AlFe13 in P4/mmm by r2SCAN → largest atomic magnetic moment 2.83 Bohr magnetons, magnetization 2.37 T, abs(P(EF)) 56 %, energy of the lowest non-ferromagnetic order relative to the ferromagnetic state 5 meV per magnetic atom
AlGaYGdO6 in P-1 by HSE06 (remark: the magnetic order is undecided) → largest atomic magnetic moment 6.87 Bohr magnetons, magnetization 0.00 T, energy of the lowest non-ferromagnetic order relative to the ferromagnetic state -1 meV per magnetic atom
Al7TiTa16O48 in Fmm2 by r2SCAN (remark: the magnetic order is undecided) → largest atomic magnetic moment 0.15 Bohr magnetons, magnetization 0.01 T
Mn7Ag8PoF48 in P1 by r2SCAN (remark: the magnetic order is undecided) → largest atomic magnetic moment 2.38 Bohr magnetons, energy of the lowest non-ferromagnetic order relative to the ferromagnetic state 1 meV per magnetic atom
Ta2Ni2Mg2O9 in Pbcn by r2SCAN+U (remark: the magnetic order is undecided) → largest atomic magnetic moment 1.68 Bohr magnetons, magnetization 0.00 T, energy of the lowest non-ferromagnetic order relative to the ferromagnetic state -1 meV per magnetic atom
Ir5Co3 in Amm2 by r2SCAN → largest atomic magnetic moment 2.10 Bohr magnetons, magnetization 0.91 T, abs(P(EF)) 1 %, energy of the lowest non-ferromagnetic order relative to the ferromagnetic state 17.3 meV per magnetic atom
natisite-type VLi2SiO5 by r2SCAN → largest atomic magnetic moment 0.70 Bohr magnetons, magnetization 0.00 T, energy of the lowest non-ferromagnetic order relative to the ferromagnetic state -1 meV per magnetic atom; vs measured: ordered moment 0.63 μB (for V, at 1.44 K, by neutron diffraction, on a powder)
W2Ga2Cu3O12 in Pn-3 by r2SCAN+U → largest atomic magnetic moment 0.69 Bohr magnetons, magnetization 0.00 T, energy of the lowest non-ferromagnetic order relative to the ferromagnetic state -1 meV per magnetic atom
GaScGd2O6 in P21/c by HSE06 → largest atomic magnetic moment 6.87 Bohr magnetons, magnetization 0.00 T, energy of the lowest non-ferromagnetic order relative to the ferromagnetic state -1 meV per magnetic atom
Ba3Ru2O7 in I4/mmm by r2SCAN (remark: the magnetic order is undecided) → largest atomic magnetic moment 1.14 Bohr magnetons, magnetization 0.28 T, abs(P(EF)) 77 %, energy of the lowest non-ferromagnetic order relative to the ferromagnetic state 1 meV per magnetic atom
CuIr in R-3m by r2SCAN (remark: the magnetic order is undecided) → largest atomic magnetic moment 0.29 Bohr magnetons, magnetization 0.16 T, abs(P(EF)) 9 %, energy of the lowest non-ferromagnetic order relative to the ferromagnetic state 3 meV per magnetic atom
Ni13Ca4 in R-3m by r2SCAN (remark: the magnetic order is undecided) → largest atomic magnetic moment 0.58 Bohr magnetons, magnetization 0.00 T, abs(P(EF)) 0.00 %, energy of the lowest non-ferromagnetic order relative to the ferromagnetic state -1 meV per magnetic atom
Fe2Pd in P63/mmc by r2SCAN → largest atomic magnetic moment 2.92 Bohr magnetons, magnetization 1.75 T, abs(P(EF)) 60 %, energy of the lowest non-ferromagnetic order relative to the ferromagnetic state 97 meV per magnetic atom
CrBO3 in R-3c by r2SCAN → largest atomic magnetic moment 2.44 Bohr magnetons, magnetization 0.00 T, energy of the lowest non-ferromagnetic order relative to the ferromagnetic state -3 meV per magnetic atom
Cu6YTl8LiF24 in Pm-3 by PBEsol → largest atomic magnetic moment 0.72 Bohr magnetons, magnetization 0.12 T, energy of the lowest non-ferromagnetic order relative to the ferromagnetic state 2 meV per magnetic atom
Al23GdGe6O48 in Pm by PBE0 (remark: the magnetic order is undecided) → largest atomic magnetic moment 6.81 Bohr magnetons, magnetization 0.11 T
AlBeMnMo2Nb2Si in P4/mbm by r2SCAN → largest atomic magnetic moment 2.91 Bohr magnetons, magnetization 0.00 T, abs(P(EF)) 0.00 %, energy of the lowest non-ferromagnetic order relative to the ferromagnetic state -32 meV per magnetic atom
Co27Mn26Lu in Pm-3m by r2SCAN → largest atomic magnetic moment 3.13 Bohr magnetons, magnetization 1.97 T, abs(P(EF)) 79 %, energy of the lowest non-ferromagnetic order relative to the ferromagnetic state 15 meV per magnetic atom
Ca12Mg5AuIr6O36 in P-1 by r2SCAN (remark: the magnetic order is undecided) → largest atomic magnetic moment 1.12 Bohr magnetons, magnetization 0.05 T, energy of the lowest non-ferromagnetic order relative to the ferromagnetic state -38 meV per magnetic atom
Hf6CeO9N3 in P1 by r2SCAN (remark: the magnetic order is undecided) → largest atomic magnetic moment 0.89 Bohr magnetons, magnetization 0.05 T, energy of the lowest non-ferromagnetic order relative to the ferromagnetic state 0.0 meV per magnetic atom
Bi2Ir3Fe3V4Ti6 in I-4m2 by r2SCAN (remark: the magnetic order is undecided) → largest atomic magnetic moment 2.05 Bohr magnetons, magnetization 0.00 T, abs(P(EF)) 0.00 %
Fe4ThP2 in P42/mnm by r2SCAN → largest atomic magnetic moment 2.64 Bohr magnetons, magnetization 1.12 T, abs(P(EF)) 59 %, energy of the lowest non-ferromagnetic order relative to the ferromagnetic state 56 meV per magnetic atom
Ga3IrRh3Mn in Fd-3m by r2SCAN → largest atomic magnetic moment 3.91 Bohr magnetons, magnetization 0.49 T, abs(P(EF)) 10 %, energy of the lowest non-ferromagnetic order relative to the ferromagnetic state 40 meV per magnetic atom
V7B8O24 in P1 by r2SCAN+U → largest atomic magnetic moment 1.58 Bohr magnetons, magnetization 0.36 T, energy of the lowest non-ferromagnetic order relative to the ferromagnetic state 2 meV per magnetic atom